[RS-DDH+SOC] Pb3GeSSe3 (No. 8): calculated band gap = 0.6 eV
[r²SCAN+D3(BJ)-ATM] SrSnO3 (Cmcm): calculated band gap = 3.2 eV [measured: SrSnO3 (Pnma): band gap 4.1 eV]
[HSE06] TaIr2Cu (No. 139), +1.6% (001) biaxial strain: calculated band gap = 0.0 eV
[MN15] MgCd3SeTe3 (No. 38): calculated band gap = 2.5 eV
[r2SCAN] RbErTe2 (No. 166), lattice parameters set to KErTe2 values: calculated band gap = 0.0 eV
[evGW0@PBEsol] Cd2Zn4SeS5 (No. 1): calculated band gap = 2.6 eV
[HISS] Cu2MnI4 (No. 121): calculated band gap = 3.8 eV
[HISS] ZrSi2CGe2 (Imm2), +3% biaxial strain in the (100) plane, other dimensions held: calculated band gap = 0.0 eV